We ran r2SCAN on Ga at a substitutional site in hcp elemental cadmium (1 in 36) and found that its density of states within about 0.4 eV of the Fermi energy is 0.228 states/eV per atom.
We ran PBE+D3(BJ) on Bi<sub>2</sub>Sb<sub>2</sub>Se<sub>3</sub>Te<sub>2</sub>S (Cm, No. 8) and found that its E<sub>f</sub> is -0.27 eV per atom.
We ran LAK on a neutral Pb vacancy in AgPb (Pm-3m) (32-atom cell) and found that its density of states within about 0.4 eV of the Fermi energy is 0.349 states/eV per atom.
When the (11-20) surface of Mg3ZnSe4 (R-3m) (5.7 Å film) is calculated with PBE+D3(BJ), the workfunction is 4.29 eV.
In experiments on CdTe (F-43m), the ionisation energy is 5.8 eV. We ran PBEsol on the (10-10) surface of wurtzite CdTe (P63mc) (11.9 Å film) and found that its valence band maximum below the vacuum level is 5.27 eV.
We ran PBEsol on a 2D form of TiSTe (P3m1, No. 156) (1 layer) and found that its workfunction is 5.11 eV.
We ran PBEsol on α-rubidium tetrafluoroaluminate (100) (P4/mbm, No. 127) (10.4 Å film) and found that its valence band maximum below the vacuum level is 7.41 eV.
When a 2D form of Pt<sub>4</sub>SSe<sub>7</sub> (Pm, No. 6) (2 layers) is calculated with PBE+D3(BJ), the average nearest-neighbor distance is 2.480 Å, the thickness between the outermost atoms is 7.641 Å and the mean spacing of neighbouring layers is 4.974 Å.
We ran LDA on RuNiAl<sub>2</sub> (110) (P4/mmm, No. 123) (6.3 Å film) (remark: doubtful: it includes the strain energy of another functional's geometry) and found that its surface energy per unit area is 2.45 J m⁻².
We ran PBE0@PBE on a (110)-cut slab of aluminium arsenide (about 12 Å thick, with P for the outermost As) and found that its valence band maximum below the vacuum level is 6.16 eV.
We ran PET-OMAD-S+D3(BJ) (machine-learned potential) on Ga4AlAsP2Sb2 (Cm) and found that its G<sub>VRH</sub> is 35.57 GPa, its Young's modulus (Voigt–Reuss–Hill average) is 90.80 GPa, its maximum phonon frequency at Γ (simulation cell) is 421.7 1/cm and its excess enthalpy over a mechanical mixture of Cm Ga<sub>4</sub>AlAs<sub>3</sub>Sb<sub>2</sub> and Cm Ga<sub>4</sub>AlP<sub>3</sub>Sb<sub>2</sub> is 3.101 meV/atom.
When a (100) film of NbAl3 (about 8 Å thick) is calculated with LDA, the density of states within about 0.2 eV of the Fermi energy is 0.615 states/eV per atom.
Experiment gives NbTe4 (P4/mcc) a volume of 28.88 Å³/atom (diffraction). We ran PBE on niobium tetratelluride (P4/mcc, No. 124) and found that its mean atomic volume is 30.4 Å³ per atom.
We ran PBE on a (111) film of Cs2GeCl6 (about 11 Å thick) and found that its calculated band-gap energy is 2.30 eV.
When a neutral Sn vacancy in Si<sub>2</sub>GeSn (P3m1, No. 156) (36-atom cell, from the pure elements) is calculated with r2SCAN (remark: doubtful), the E<sub>f</sub> is 1.60 eV.
When N substituting for S (site 6 of 6) in Sn<sub>2</sub>S<sub>3</sub>Se (P3m1, No. 156) (1 in 18) is calculated with PBE+D3(BJ), the max. atomic spin moment m<sub>s</sub> is 0.495 μB.
Experiment gives GaS (P63/mmc) a formation enthalpy of -210 kJ/mol (298 K, thermochemical tables). We ran WC on GaS (Pnnm) (remark: doubtful: it includes the strain energy of another functional's geometry) and found that its E<sub>f</sub> is -0.60 eV per atom.
We ran PBEsol on CoPdGe<sub>2</sub> (P2<sub>1</sub>, No. 4) and found that its density of states within about 0.2 eV of the Fermi energy is 0.523 states/eV per atom.
We ran r2SCAN on Sn<sub>2</sub>CuAu (P-3m1, No. 164) (remark: doubtful: it includes the strain energy of another functional's geometry) and found that its excess enthalpy over a mechanical mixture of P63/mmc SnCu and P63/mmc SnAu is -18.67 meV/atom.
As measured, CsCl (Fm-3m) has a volume of 43.24 Å³/atom (diffraction). When rock-salt caesium chloride (Fm-3m, No. 225) is calculated with PET-OMat-S (machine-learned potential), the mean atomic volume is 44.4 Å³ per atom.
When Hf<sub>7</sub>ZrC<sub>8</sub> (P4/mmm, No. 123) is calculated with r2SCAN, the density of states within about 0.4 eV of the Fermi energy is 0.112 states/eV per atom.
We ran PBEsol on a neutral Ge vacancy (site 2 of 4) in Ge<sub>4</sub>Si (C2/m, No. 12) (30-atom cell, Ge-rich) and found that its E<sub>f</sub> is 2.56 eV.
When TaNb2MoAl12 (Pmmm) is calculated with r2SCAN, the a-axis lattice constant is 3.824 Å, the unit cell dimension b is 7.631 Å and the lattice constant c is 8.483 Å.
When P substituting for B in hexagonal rhenium diboride (25% P) is calculated with LDA, the density of states within about 0.4 eV of the Fermi energy is 0.314 states/eV per atom.
When a neutral Mo-on-Ru antisite (site 2 of 2) in WMoRu6 (P-6m2) (24-atom cell) is calculated with PBEsol, the mean radial displacement of the defect's first coordination shell (positive outward) is 0.017 Å and the maximum host-atom displacement Δr<sub>max</sub> is 0.090 Å.
When InAlAsBi (11-20) (R3m, No. 160) (6.7 Å film) is calculated with RPBE, the calculated band-gap energy is 0.28 eV.
We ran rev-vdW-DF2 on SnGeO<sub>2</sub> (P4/nmm, No. 129) and found that its a-axis lattice constant is 3.730 Å and its lattice constant c is 9.223 Å.
We ran AM05 on Sb substituting for Pb in lead disulfide (Ibam, No. 72) (under +1% of biaxial strain in the (100) plane, 1 in 8) and found that its calculated E<sub>LUMO</sub> − E<sub>HOMO</sub> is 0.000 eV.
We ran LAK on Si7C3 (Cm) and found that its density of states within about 0.4 eV of the Fermi energy is 0.177 states/eV per atom.
When Ga<sub>4</sub>AlSb<sub>5</sub> (Imm2, No. 44) is calculated with PBE, the a-axis lattice constant is 4.399 Å, the unit cell dimension b is 21.96 Å, the lattice constant c is 6.201 Å, the calculated density is 5.071 g/cm^3, the average nearest-neighbor distance is 2.688 Å and the separation of the closest pair of atoms is 2.687 Å.
When the (101) surface of Fe2B (I4/mcm) (8.0 Å film) is calculated with r2SCAN, the density of states within about 0.2 eV of the Fermi energy is 0.432 states/eV per atom, the spin polarization near the Fermi level is -31.85 % and the max. atomic spin moment m<sub>s</sub> is 2.683 μB.
Experimentally, NaCl (Fm-3m) has an ionisation energy of 9 eV. We ran PBEsol on rock-salt NaCl (110) (9.9 Å film) and found that its valence band maximum below the vacuum level is 6.20 eV.